* α-TiPd, (110) facet, slab thickness = 9.6 Å: DFT-PBE work function 4.10 eV
* niobium carbide (Nb2C), slab cut parallel to the (10-10) plane, ca. 8 Å thick, outermost niobium exchanged for tungsten: rSCAN work function 4.14 eV
* C (space group R-3m, rhombohedral), 2D form, 1-layer: rev-vdW-DF2 work function 4.40 eV [measured: C (graphene monolayer, P63/mmc): work function 4.4 eV (monolayer, UPS)]
* calcium indium aluminum arsenide (CaInAl2As) (space group P3m1, trigonal), (11-20) facet, slab thickness = 8.8 Å: revPBE work function 3.36 eV
* zirconium nitride (ZrN) (space group P6_3/mmc, hexagonal), (10-10) facet, slab thickness = 11.0 Å: DFT-PBEsol work function 4.00 eV [measured: ZrN (Fm-3m): work function 3.9 eV]
* Ni-Cu compound Ni2Cu3, slab cut parallel to the (001) plane, t_film ≈ 13 Å, surface ∥ parent {110}_cubic, outermost Ni → Co: DFT-PBE work function 4.37 eV
* IrPtAu2 (space group P-6m2), (11-20) surface, 8.3 Å film: DFT (LDA) work function 5.44 eV
* platinum palladium silicide (PtPdSi) (space group I-4m2, tetragonal), (100) facet, slab thickness = 4.1 Å: DFT-PBE work function 5.12 eV
* C40 NbSi2, (0001) facet, slab thickness = 8.8 Å: DFT-PBEsol work function 4.05 eV [measured: NbSi2 (P6222): work function 4.18 eV (298 K)]
* GaSnTe2 (space group P4/mmm), (110) surface, 12.2 Å film: DFT-PBEsol work function 4.51 eV
* Fe-Co-Pd compound Fe2CoPd (space group P4/mmm, tetragonal), (110) facet, slab thickness = 7.8 Å: DFT-PBE work function 4.63 eV
* iridium silicide (IrSi2) (space group Fm-3m, cubic), (111) facet, slab thickness = 6.6 Å: DFT-PBEsol work function 5.04 eV
* copper chromium selenide (CuCrSe2) (space group R3m, rhombohedral), (11-20) facet, slab thickness = 3.7 Å: DFT-r2SCAN work function 5.05 eV
* Hf2ZrSe3Te3, As substituting for Te (site 1 of 3) in a sheet, 11.1% As: DFT-PBEsol work function 5.14 eV
* copper phosphide (CuP2) (space group P2_1/c, monoclinic), (001) facet, slab thickness = 3.5 Å: PBE+D3(BJ) work function 5.02 eV
* Ru2Ni (space group P-3m1), (11-20) surface, 6.6 Å film: DFT-PBE work function 4.46 eV
* titanium vanadium silicide (TiVSi4) (space group Amm2, orthorhombic), (010) facet, slab thickness = 6.9 Å: PW91 work function 4.52 eV
* Mo1 Re1 S4 Se4 W2, 2D form: DFT-r2SCAN work function 3.90 eV
* CoPdNi, (11-20) film, about 8 Å thick, with Fe for the outermost Pd: PW91 work function 3.78 eV
* Bi1 I2 La1 O2, Sn-on-Bi substitution in a sheet, substituted fraction x = 1/4: PBE+rVV10L (remark: doubtful) work function 6.25 eV
* Li-Rh-Ga compound Li2RhGa (space group F-43m, cubic), (110) facet, slab thickness = 6.3 Å: DFT-PBE work function 3.69 eV
* Ta, (110) film, about 14 Å thick: DFT-PBEsol work function 4.86 eV
* PtCu, (11-20) film, about 10 Å thick ({110} on the underlying cubic axes), with Ni for the outermost Cu: AM05 work function 4.73 eV
* lutetium nickel phosphide (LuNi4P2) (space group P4_2/mnm, tetragonal), (001) facet, slab thickness = 5.3 Å: DFT-PBEsol work function 4.30 eV
* Ta5NbN6 (space group P-62m), (10-10) surface, 9.0 Å film: DFT (LDA) work function 4.75 eV
* tantalum niobium silicide (Ta2NbSi6) (space group C222, orthorhombic), (001) facet, slab thickness = 13.1 Å: DFT-PBEsol work function 4.25 eV
* WTe2, sheet: DFT-PBE work function 4.37 eV
* Hf-Au compound Hf2Au (space group I4/mmm, tetragonal), (001) facet, slab thickness = 5.8 Å: PW91 work function 4.02 eV
* ZnGeN2 (space group R-3m), (10-10) surface, 3.5 Å film: DFT-PBEsol work function 5.18 eV
* Ti-Al compound TiAl (space group P-6m2, hexagonal), (11-20) facet, slab thickness = 8.5 Å: DFT-PBE work function 3.43 eV
* C1 N1 Ta2 (space group P3m1, trigonal), (11-20) facet, slab thickness = 4.8 Å: DFT (LDA) work function 4.14 eV
* Ru-Cu-Al compound Ru2CuAl (space group Pmn2_1, orthorhombic), (100) facet, slab thickness = 6.5 Å: DFT-PBEsol work function 4.90 eV